Simulation summary

r²SCAN+rVV10 run on SbSI (Pnma), +3% shear strain between [010] and [100] finished: calculated smallest direct gap = 1.916 eV [measured: unstrained SbSI (paraelectric, Pnma): smallest direct gap 1.88 eV (along c, 298 K, E parallel to c, absorption edge)]
DFT (PBEsol) run on YAlN₂ (P3m1) finished: hole mass (harmonic mean over directions) = 1.904 m_e
MACE-MPA-0 (machine-learned potential) run on ordered CdSn₀.₅Si₀.₅O₃ (Fm-3m) finished: bulk modulus = 188 GPa
LDA (VWN) run on WTaSe₂Te₂ (P3m1) finished: density of states within about 0.2 eV of the Fermi level = 0.541 states/eV per atom
DFT (PBE) run on zinc-blende ZnSe (F-43m) finished: volume = 23.5 Å³ per atom [measured: volume 22.76 Å³/atom (diffraction)]
DFT (PBEsol) run on Ag₄VO₄ (I-4) finished: volume = 14.3 Å³ per atom
WC run on Hf₂N₂O (C2/c) (remark: doubtful: it includes the strain energy of another functional's geometry) finished: energy of formation = -2.47 eV per atom
DFT (PBEsol) run on Cu2FeSnSe4 (I-42m), +1.5% biaxial strain in the (001) plane, other dimensions held finished: density of states within about 0.4 eV of the Fermi level = 0.423 states/eV per atom, largest spin moment on one atom = 2.969 μB, energy relative to the unstrained cell = 4.405 meV/atom, mean in-plane stress, positive in tension = 2.034 GPa
DFT (PBEsol) run on ordered In₀.₆Al₀.₄As (Cm) finished: calculated smallest direct gap = 0.407 eV
PBE+D3(BJ) run on TiSnS₄ (P-3m1), +0.8% biaxial strain in the (0001) plane finished: calculated smallest direct gap = 0.459 eV
optB88-vdW run on PtS₂ (P-3m1), +1% uniaxial strain along [1-100] finished: lowest optical phonon at the zone centre (negative if imaginary) = 286.0 cm⁻¹
PET-MAD-S 1.6 (machine-learned potential) run on NbRh (P4/mmm) finished: energy of formation = -0.45 eV per atom